First-principles data

Calculations on tantalum at the titanium position in Ti2SiGeO8 in Immm, #71 (substituted fraction x = 1/6) with LAK yield a computed maximum bandgap in the neighbourhood of the Fermi energy of 1.714 eV and a computed occupied-unoccupied gap of 0.000 eV.

With r²SCAN, we obtain for Mn2CaSi4O12 in C2, #5 an electronic density of states near the Fermi level (within about 0.4 eV) of 0.017 states/eV per atom, a largest atomic spin magnetic moment of 3.289 Bohr magnetons and an electron spin polarization in an energy window around EF of 100 %.

With GGA-PBE, we obtain for a (110)-oriented PdCo2Fe surface in P4mm, #99 (3.7 Å slab) a mean distance to the closest neighbouring atom of 2.390 Å, a distance between the top and bottom atomic planes of the slab of 1.972 Å and a smallest interatomic separation of 2.311 Å.

With r²SCAN, we obtain for SnGe3S6Se2 in P1 a Γ-point frequency of the computational cell's topmost phonon branch of 401.3 cm-1 and a Sn2S3Se–Ge2S3Se mixing energy (C2 endmembers as reference) of 0.116 meV/atom.

Calculations on germanium at the arsenic position in CuAgMg2As2 in P-4m2, #115 (substituted fraction x = 1/8) with AM05 yield an electronic density of states near the Fermi level (within about 0.4 eV) of 0.159 states/eV per atom.

With MACE-MPA-0 (machine-learned potential), we obtain for a (10-10)-oriented alpha-GaN surface (11.0 Å slab) a γ_surf of 1.50 J/m2.

With DFT-LDA, we obtain for Te in C2 a mean atomic volume of 32.1 Å³ per atom. When Te (P3121) is measured, the volume is 33.99 Å³/atom (diffraction).

Calculations on a (100)-oriented Ga4ZnNi surface in C2/m, #12 (13.3 Å slab) with GGA-PBEsol (remark: doubtful: the k-mesh, or the interpolation on it, may be too coarse) yield an electronic density of states near the Fermi level (within about 0.2 eV) of 0.368 states/eV per atom.

With GGA-PBEsol, we obtain for the (110) surface of AlSb in F-43m (6.5 Å film) an E_vac − EF of 4.97 eV. Experiment gives it a work function of 4.86 eV (single crystal, (110) face, p-type, cleaved facet).

Calculations on Sn2Zn3MgO8 in R-3m, #166 with rigid-ion Morse (force field) yield an elastic Debye temperature θD of 425.2 K.

Calculations on a (010)-oriented KSb2 surface in C2/m, #12 (8.4 Å slab) with PBE+D3(BJ) (remark: doubtful: it includes the strain energy of another functional's geometry) yield a γ_surf of 0.45 J/m2.

Calculations on a two-dimensional (2D) nanosheet of SnGeS2Se2 in Pm, #6 (3 layers thick) with r2SCAN+rVV10 (remark: doubtful) yield a conduction band minimum below the vacuum level of 5.51 eV.

Calculations on a neutral silicon vacancy (site 2 of 3) in GeSi3C3Sn in P3m1, #156 (32-atom simulation cell, with respect to the elemental phases) with GGA-PBEsol (remark: doubtful) yield an E_f of -0.82 eV.

With HSE06@PBE, we obtain for a (10-10)-oriented wurtzite AlN surface (10.8 Å slab) a conduction band minimum below the vacuum level of 2.64 eV. Measurements on AlN (P63mc) find an electron affinity of 1.9 eV.

Calculations on a (100)-oriented ordered Zr0.5Ti0.5O2 surface in I-4m2, #119 (7.7 Å slab) with HSE yield a conduction band minimum below the vacuum level of 3.10 eV.

With r²SCAN, we obtain for silicon at the gallium position in AlGa2In5Sb8 in Amm2, #38 (substituted fraction x = 1/4) a computed occupied-unoccupied gap of 0.000 eV.

Calculations on ordered Hf0.25Ti0.75O2 in Immm, #71 with LAK (remark: doubtful: it includes the strain energy of another functional's geometry) yield a ΔEf of -3.51 eV/atom.

Calculations on a neutral Nb-on-Mo antisite in NbMo in Cmmm (under -1.5% of biaxial strain in the (100) plane, 32-atom cell, Nb-rich) with GGA-PBEsol yield an E_f of 0.00 eV.

Calculations on Ti3Ta2Ru5 in P2/m with r²SCAN yield a mean atomic volume of 15.0 Å³ per atom.

Calculations on N substituting for P (next to 3 Al and 1 P) in GaAlP2 in R3m (1 in 14) with r²SCAN yield an a of 3.793 Å, a unit-cell parameter c of 19.06 Å, a mean distance between the dopant and its 4 nearest neighbours of 1.961 Å and a change in average atomic volume of -4.494 %.

Calculations on In4Al4As3PSb4 in R3m with SevenNet-l3i5+D3(BJ) (machine-learned potential) yield an elastic stiffness constant C44 of 17.79 GPa, a Γ-point frequency of the computational cell's topmost phonon branch of 413.7 cm-1 and an InAlAsSb–InAlPSb mixing energy (R3m endmembers as reference) of -3.643 meV/atom.

Calculations on a sheet of 1T-HfSe2 in P-3m1 (1 layer) with rVV10 yield a VBM depth below vacuum of 5.54 eV.

With r²SCAN, we obtain for the (110) surface of Ni2Si in Fm-3m (5.6 Å film) an E_vac − EF of 4.76 eV. In the lab, Ni2Si (Pnma) shows a work function of 4.94 eV.

Calculations on Cd2PCl in P3m1 with r2SCAN+D3(BJ) yield a computed occupied-unoccupied gap of 0.000 eV.

With GGA-PBE, we obtain for AuCu2Sn3 in Cm a ΔEf of -0.07 eV/atom.

With GGA-PBEsol, we obtain for a neutral Cu-on-Ca antisite in CaCu5 in P6/mmm (36-atom cell, Cu-rich) an E_f of 1.23 eV.

Calculations on ZrTiPTe2 in C2/m, #12 with PBE+D3(BJ) yield an electronic density of states near the Fermi level (within about 0.2 eV) of 0.454 states/eV per atom.

Calculations on NiPd in Pmmn, #59 with GGA-PBE yield a mean atomic volume of 13.3 Å³ per atom.

With GGA-PBEsol, we obtain for neutral antisite ruthenium on the osmium sublattice in Al4RuOs in C2/m, #12 (36-atom simulation cell, with respect to the elemental phases) an E_f of -0.34 eV.

With GGA-PBEsol, we obtain for indium at the tin position (site 3 of 4) in SnSi2 in Cm, #8 (substituted fraction x = 1/12) an energy of substitution of 0.33 eV.

Calculations on TiPN3 in Amm2 with GGA-PBEsol yield an a of 2.814 Å, a b lattice parameter of 5.317 Å and a unit-cell parameter c of 8.502 Å.

With PBE0@PBE, we obtain for hexagonal La2O3 in P-3m1 (remark: doubtful) a computed lowest direct bandgap of 6.654 eV. When La2O3 (C-form, Ia-3) is measured, the optical gap is 5.6 eV (film, onset of strong absorption, UV absorption edge).